At the GGA-PBEsol level, Bi<sub>4</sub>SeS (No. 7) shows a volume per atom of 28 Å³/atom.
At the GGA-PBEsol level, strontium carbonate (No. 167) (on the lattice of CaCO3) shows an average distance from each atom to its closest neighbor of 1.496 Å and an average distance from the Sr site to its 6 nearest neighbors of 2.357 Å.
According to GGA-PBEsol, PbSi<sub>4</sub>CGe<sub>4</sub> (No. 160) has an E<sub>f</sub> of 0.4 eV atom⁻¹.
According to PBE+D3(BJ), Hf<sub>3</sub>ZrS<sub>4</sub>Se<sub>4</sub> (No. 156) (+0.8% biaxial strain in the (0001) plane) has a volume per atom of 23 Å³/atom.
According to GGA-PBEsol, CsCl-type TlY (No. 221) has a volume per atom of 26 Å³/atom. In experiments on it, the volume is 26.39 Å³/atom (diffraction).
At the rev-vdW-DF2 level, SnNbS<sub>2</sub>Se<sub>2</sub> (No. 156) (remark: doubtful: it includes the strain energy of another functional's geometry) shows an E<sub>f</sub> of -0.6 eV atom⁻¹.
According to rVV10, TaMoS<sub>4</sub> (No. 187) has a mean density of states in a window of roughly ±0.2 eV centred on E<sub>F</sub> of 0.396 states/eV per atom.
According to GGA-PBE, CsRbHfF<sub>6</sub> (No. 156) (+2% uniaxial strain along [11-20]) has a mean lateral strain ε<sub>lat</sub> of -0.599 %.
According to MACE-MPA-0 (machine-learned potential), NaLiFe<sub>2</sub>As<sub>2</sub> (No. 99) has an E<sub>f</sub> of -0.3 eV atom⁻¹.
According to r²SCAN, TaNb4N5 (P-6m2) (+2.4% biaxial strain in the (11-20) plane, other dimensions held) (remark: doubtful) has a mean density of states in a window of roughly ±0.2 eV centred on E<sub>F</sub> of 0.054 states/eV per atom and a total energy per atom referenced to zero strain of 31.34 meV/atom.
According to RPBE, ScTaO4 (P-4m2) has a computed minimum vertical band gap of 2.863 eV.
At the LDA level, SbVSe<sub>4</sub> (No. 187) (+1% uniaxial strain along [11-20], other dimensions held) shows a net spin moment of 0.1 μB per atom.
According to PET-OMat-S (machine-learned potential), Ru<sub>3</sub>Ni (No. 71) has a softest optical mode frequency at q = 0 (negative if unstable) of -108.2 1/cm.
According to PET-OMAD-S (machine-learned potential), L10 NiCu (+4.5% biaxial strain in the (100) plane) has a total energy per atom referenced to zero strain of 42.20 meV/atom and an average in-plane stress (tensile positive) of 13.50 GPa.
According to HSE06@PBE, an atomically thin sheet of Sn<sub>2</sub>SSe has a computed band-gap energy of 1.3 eV.
At the r²SCAN level, RbScV<sub>2</sub>O<sub>7</sub> (No. 13) shows a net spin moment of 0.0 μB per atom.
According to GGA-PBEsol, TaGe (P63/mmc) (remark: doubtful) has a mean density of states in a window of roughly ±0.2 eV centred on E<sub>F</sub> of 0.507 states/eV per atom.
According to PET-OMat-S (machine-learned potential), damiaoite (PtIn<sub>2</sub>) has a shear modulus (VRH average) of 22.58 GPa, a modulus of elasticity (Hill average) of 62.32 GPa, an elastic stiffness coefficient c<sub>11</sub> of 112.7 GPa, an elastic stiffness coefficient c<sub>12</sub> of 73.48 GPa, an elastic stiffness coefficient c<sub>44</sub> of 24.83 GPa and a Poisson's ratio (Hill) of 0.380.
At the GGA-PBE level, MgZnSe<sub>2</sub> (No. 160) shows a lattice parameter a of 4.145 Å, a cell length c of 20.36 Å, a crystallographic density D<sub>x</sub> of 4.072 g cm⁻³, an average distance from each atom to its closest neighbor of 2.512 Å and a shortest interatomic distance involving Zn of 2.483 Å.
According to GGA-PBE, trigonal tellurium (+1% biaxial strain in the (0001) plane) (remark: doubtful: the gap is so narrow that the bands may be inverted) has an electron effective mass of 0.06 m_e. As measured, unstrained Te (P3121) has an electron mass of 0.08 m_e.
According to GW (G0W0 from PBE), lanthanum yttriate (No. 156) has a computed minimum vertical band gap of 5.930 eV.
According to rev-vdW-DF2, Sn<sub>3</sub>GeS<sub>8</sub> (No. 10) (remark: doubtful) has an electron effective mass of 0.56 m_e.
According to GGA-PBEsol, an atomically thin sheet of PtSSe (+2.4% biaxial strain in its plane) (remark: doubtful) has a conduction band minimum below the vacuum level of 4.6 eV.
According to GGA-PBEsol, Cd<sub>10</sub>SSe<sub>9</sub> (No. 8) (+4.5% shear strain between [010] and [100]) has a computed band-gap energy of 0.4 eV.
According to GGA-PBE, TiNbO<sub>4</sub> (No. 115) has a crystallographic density D<sub>x</sub> of 5.369 g cm⁻³, an average distance from each atom to its closest neighbor of 1.964 Å, a lattice parameter a of 3.481 Å, a cell length c of 5.226 Å and an average distance from the Nb site to its 4 nearest neighbors of 1.961 Å.
At the GGA-PBE level, K4CrPtF12 (R-3m) (remark: doubtful: the average over energy may be far from the value at the Fermi level itself, and can even change the other way) shows a spin polarization ratio near the Fermi energy of 97.94 %.
At the PBE0@PBE level, CdSnSiGeO<sub>7</sub> (No. 1) shows a computed band-gap energy of 4.6 eV.
According to r²SCAN, TaNb3As2P2 (Pmm2) (-3.6% biaxial strain in the (001) plane) (remark: doubtful) has a mean density of states in a window of roughly ±0.2 eV centred on E<sub>F</sub> of 0.132 states/eV per atom.
At the GGA-PBE level, an atomically thin sheet of SnBiSbTe<sub>4</sub> (+3% uniaxial strain in its plane, at right angles to a shortest lattice vector, other dimensions held) shows an IP of 5.1 eV.
At the GGA-PBEsol level, MnRuNiGe (F-43m) shows an E<sub>f</sub> of -0.2 eV atom⁻¹.
According to BLYP, bcc cobalt metal has a net spin moment of 1.8 μB per atom. Experimentally, Co (Im-3m) has a saturation moment per atom of 1.41 μB (bcc).
According to PET-OMAD-S (machine-learned potential), Ag<sub>6</sub>STeI<sub>2</sub> (No. 5) (-2.25% uniaxial strain along [001]) has a total energy per atom referenced to zero strain of 0.712 meV/atom and a uniaxial normal stress (compression negative) of -0.430 GPa.